Calculated properties

We ran r²SCAN on trigonal TiZrC [P3m1] and found that its density of electronic states g(E) within roughly 0.2 eV on either side of the Fermi level is 0.635 states/eV per atom, its average band velocity magnitude at E_F is 2.932 10⁵ m/s, its unscreened plasma energy averaged over polarisation directions is 3.311 eV, its intraband plasma frequency ω_p (E ∥ ab) is 3.713 eV, its bare c-axis plasma frequency ω_p,c is 2.303 eV and its ρ × λ (directional average) is 17.09 10⁻¹⁶ Ω m². Experiment gives unstrained BaF2 (fluorite, Fm-3m) a highest zone-centre phonon of 240.9 cm⁻¹ (single crystal, 300 K, Raman spectroscopy). When frankdicksonite (BaF2) (-3% biaxial strain in the (001) plane) is calculated with GGA-PBEsol (remark: without LO-TO splitting), the ω_max(Γ) is 265 1/cm. We ran r²SCAN on tetragonal CuAl2BiSe2 [I-4m2] and found that its average volume per atom is 25 A^3/atom. When tetragonal AuInS2 [P-4m2] is calculated with DFT-LDA, the formation energy from the elements is -0.4 eV/atom. We ran DFT-LDA on L12 AgCu3 [Pm-3m] (on the lattice of PdCu3) and found that its lowest optical-branch frequency at the BZ center (negative for an imaginary mode) is 147.8 1/cm. When tetragonal AgAuSb [P4/nmm] is calculated with HSE, the average volume per atom is 21 A^3/atom. We ran r²SCAN on hexagonal LuInS2 [P6_3/mmc] and found that its average volume per atom is 24 A^3/atom. When CsNbTeO6 [P312] is calculated with HSE (remark: doubtful: it includes the strain energy of another functional's geometry), the formation energy from the elements is -1.9 eV/atom. We ran revM06 on tetragonal CuInSiS4 [I-4] (+0.5% biaxial strain in the (001) plane) and found that its calculated direct gap E_g,dir is 4.539 eV. When Ti8MgCd3 [C2/m] is calculated with PET-MAD-S 1.6 (machine-learned potential), the G_Hill is 40.02 GPa, the E_VRH is 104.8 GPa, the maximum zone-centre phonon frequency ω_max of the modelled cell is 289.0 1/cm, the enthalpy of mixing ΔH_mix from the I4/mmm end members Ti2Mg and Ti2Cd is -14.98 meV/atom, the VRH Poisson's ratio is 0.309 and the v_L (polycrystal) is 5.065 km s⁻¹. In the lab, Ag2O (phase not stated) shows a formation enthalpy of -31 kJ/mol (from decomposition to the elements). We ran r²SCAN on orthorhombic Ag2O [Pnma] and found that its formation energy from the elements is -0.1 eV/atom. When orthorhombic PbO2 [Pnma] is calculated with r2SCAN+rVV10, the density of electronic states g(E) within roughly 0.4 eV on either side of the Fermi level is 0.531 states/eV per atom. We ran rVV10 on monoclinic La2In2Se5S [Cm] and found that its ⟨d⟩ from the La site to its 6 NNs is 3.012 angstrom. We ran rev-vdW-DF2 on orthorhombic MgScPt [Cmcm] (-4.5% biaxial strain in the (001) plane) and found that its density of electronic states g(E) within roughly 0.2 eV on either side of the Fermi level is 0.623 states/eV per atom, its energy relative to the unstrained structure is 42.97 meV/atom and its average in-plane normal stress (+ tensile, − compressive) is -8.616 GPa. When monoclinic Al4O4I3Br [Cm] is calculated with DD-r2SCANH+SOC, the calculated direct gap E_g,dir is 3.661 eV. We ran GGA-PBEsol on MgZnO2 [R3m] and found that its electron effective mass is 0.24 m_0.